compound	symmetry	theory	energy of formation [eV per atom]	lab value
SrCu2O2	I41/amd	GGA-PBE	-1.4	-
nine-layer rhombohedral barium ruthenate	-	LDA	-2.2	-
orthorhombic YNiAl₂	No. 63	HSE	-0.7	-
daubréelite (iron chromium sulfide)	-	GGA-PBE	-0.6	formation enthalpy = -566.8 kJ/mol (daubreelite, 298.15 K)
SmAlO3	Pnma	vdW-DF-cx	-3.5	formation enthalpy = -1790 kJ/mol (perovskite, 298 K)
magnesium aluminate spinel	-	vdW-DF2	-3.3	formation enthalpy = -2299.1 kJ/mol (298.15 K, oxide melt solution calorimetry)
double perovskite lanthanum magnesium titanate	-	RPBE	-3.1	-
tetragonal BaFeSi₄O₁₀	No. 130	r2SCANh	-2.9	-
trigonal bismuth telluroiodide (BiTeI)	No. 156	rVV10	-0.4	formation enthalpy = -82.58 kJ/mol (298 K, EMF data of Aliev and Babanly 2008)
D03-ordered triiron aluminide	-	vdW-DF-cx	-0.2	formation enthalpy = -78 kJ/mol (assessed experimental data)
tetragonal KAg₂SbS₄	No. 121	rev-vdW-DF2	-0.4	-
hexagonal TiMn₂	No. 194	r²SCAN	-0.1	formation enthalpy = -86.75 kJ/mol, or -0.2997 eV/atom (298 K, drop calorimetry)
cubic CeRh₃	No. 221	SCAN	-0.7	-
half-Heusler TiPtSn	F-43m	optB86b-vdW	-0.8	-
lawsonite (CaAl₂Si₂O₇(OH)₂·H₂O)	No. 63	r2SCANh	-2.6	formation enthalpy = -4859 kJ/mol for CaAl2Si2O7(OH)2(H2O) (lawsonite, 298 K)
hexagonal Sc₅Sn₃	No. 193	RPBE	-0.6	-